Computed values

| compound | space group | case | functional | volume [Å³/atom] | measured |
|---|---|---|---|---|---|
| BaK2As2 | P42/mnm | - | r2SCAN+rVV10 | 33.5 | - |
| cementite-type Pd3P | - | - | PBE | 14.9 | volume 14.35 Å³/atom (diffraction) |
| GaCuPt2 | I4/mmm | - | r2SCAN | 13.9 | - |
| CoLa2O3F3 | C2/c | - | r2SCAN | 12.8 | - |
| Ho5O5Br3Cl2 | R-3m | - | r2SCAN+rVV10 | 19.7 | - |
| MnF3 | Fd-3m | - | PBE | 17.7 | MnF3 (C2/c): volume 12.55 Å³/atom (diffraction) |
| MnVF4 | Cmmm | - | r2SCAN+U | 12.9 | - |
| MnFeO4H2 | Fdd2 | - | r2SCAN+U | 8.3 | - |
| ReCl4 | Fdd2 | - | r2SCAN+rVV10 | 22.7 | - |
| TcAsP3 | P-1 | - | r2SCAN | 16.8 | - |
| CoZn6P4 | P-43m | - | r2SCAN | 16.5 | - |
| KAu3S2 | P63/mmc | - | HSEsol | 32.7 | - |
| BeIrLiSi | F-43m | - | PBE | 11.6 | - |
| RuCo2ScB2 | Cmmm | - | PBE | 11.1 | - |
| Gd3CHSe2 | P63/mmc | - | PBE | 19.4 | - |
| MoAl | P4/nmm | - | r2SCAN | 15.3 | - |
| Tl3FeF5 | Cmcm | - | r2SCAN+U | 19.6 | - |
| ZnCN2 | I-42d | - | r2SCAN+rVV10 | 12.8 | volume 13.16 Å³/atom (293 K, diffraction) |
| Os5VZr4 | P4/m | - | PBE | 16.9 | - |
| CuBiLi4S4 | P-3m1 | - | r2SCAN+D4 | 17.5 | - |
| FeCuTl2O5 | P-6m2 | - | r2SCAN | 13.7 | - |
| MnCu3Pb4O12 | R3 | - | r2SCAN | 12.0 | - |
| B2 TlCe | - | - | r2SCAN | 30.0 | - |
| CoCs3O3F | P21/m | - | r2SCAN+rVV10 | 23.3 | - |
| Ni2KAs2 | I4/mmm | - | r2SCAN | 20.1 | - |
| CrLiSe | P4/nmm | - | r2SCAN | 18.2 | - |
| ScGd4N5 | R-3m | - | r2SCAN | 14.6 | - |
| rock-salt PbSe | Fm-3m | - | r2SCAN+rVV10 | 29.0 | volume 28.71 Å³/atom (diffraction) |
| ScCaAs2 | R-3m | spin-restricted | r2SCAN | 23.4 | - |
| Co2KCs4F12 | P4/mmm | - | r2SCAN+U | 19.0 | - |
| OsTe2 | Pa-3 | - | r2SCAN | 22.3 | volume 21.81 Å³/atom (diffraction) |
| TiFe8Mn2K2O17 | R-3m | - | r2SCAN+U | 12.4 | - |